DFT results

ZnRh₃Sr₂ (R3̄m, no. 166) | r2SCAN meta-GGA | volume 19 Å³/atom
NiP (Cmcm, no. 63) | DFT (PBEsol) | volume 12 Å³/atom; vs measured: NiP (Pbca): volume 12.72 Å³/atom (diffraction)
Zn₃BeSTe₃ (R3m, no. 160) | HISS | volume 25 Å³/atom
Pb3ZnSSe3 (Amm2) | MS1 | volume 28 Å³/atom
VRb₃O₄ (P4̄3m, no. 215) | LDA+U | volume 21 Å³/atom
BaAgSi3 (I4mm) | r²SCAN+SOC | volume 21 Å³/atom
theta-TaN (P-6m2), -0.75% biaxial strain in the (10-10) plane | HSE06 hybrid DFT | volume 11 Å³/atom; vs measured: unstrained TaN (P-6m2): volume 10.78 Å³/atom (diffraction)
Sn₃Te₂Se (P3̄m1, no. 164) | DFT (PBEsol) | volume 29 Å³/atom
Cr₃VB₂ (Fmm2, no. 42), -0.8% uniaxial strain along [001] | DFT-LDA | volume 9 Å³/atom
Ti₄O (Pm3̄m, no. 221) | r2SCAN meta-GGA | volume 14 Å³/atom
Hg₄BeSe₅ (I4̄, no. 82), +1% biaxial strain in the (001) plane | PET-OMAD-S (machine-learned potential) | volume 26 Å³/atom
NiSn2 (Fm-3m) | DFT (PBEsol) | volume 20 Å³/atom
ilmenite-type TiSnO₃ (R3̄, no. 148) | PET-OMat-S (machine-learned potential) | volume 16 Å³/atom
InOs₂Ta (Fm3̄m, no. 225) | DFT (PBEsol) | volume 16 Å³/atom
W₂InScO₈ (P3̄m1, no. 164) | r2SCAN meta-GGA | volume 18 Å³/atom
InAuTe₂ (I4̄2d, no. 122) | r²SCAN+SOC | volume 33 Å³/atom
B₃As₂Sb (I4̄m2, no. 119), at 10 GPa | r2SCAN meta-GGA | volume 14 Å³/atom
GaPt₂V (Fm3̄m, no. 225) | DFT-LDA | volume 14 Å³/atom
SnGe₄S₂Te₃ (Cm, no. 8) | SevenNet-0 (machine-learned potential) (remark: doubtful: it relaxed to a cell whose proportions differ from the given one's by over 8%) | volume 27 Å³/atom
CaAu2InS4 (I-42m) | HSE06 hybrid DFT | volume 22 Å³/atom
AlIn₇As₈ (F4̄3m, no. 216) | PET-MAD-S 1.6+D3(BJ) (machine-learned potential) | volume 27 Å³/atom
GeS₂-II | rev-vdW-DF2 | volume 23 Å³/atom; vs measured: volume 22.88 Å³/atom (diffraction)
MoNiAl2 (Fm-3m), +2% biaxial strain in the (001) plane | HSE03 | volume 14 Å³/atom
BeMgAsH (P3m1, no. 156) | PET-OMat-S (machine-learned potential) | volume 13 Å³/atom
AlS (Pnnm, no. 58) | DFT (PBEsol) | volume 23 Å³/atom
Ga₂In₂As₃Sb (P3m1, no. 156), -1% biaxial strain in the (0001) plane | DFT (PBEsol) | volume 26 Å³/atom
GaSiO₃ (P3̄1m, no. 162) | r2SCAN meta-GGA | volume 11 Å³/atom
PbAgTeF (P4/nmm, no. 129), at 1.5 GPa | SevenNet-l3i5 (machine-learned potential) | volume 23 Å³/atom
BiHgAs (P3m1, no. 156) | HSE06 hybrid DFT | volume 29 Å³/atom
SnTaSe₂ (P6̄m2, no. 187) | DFT (PBEsol) | volume 23 Å³/atom
AlFe₂La (R3̄m, no. 166) | r2SCAN meta-GGA | volume 20 Å³/atom
RuNb₂Ti₂ (R3̄m, no. 166) | HISS | volume 16 Å³/atom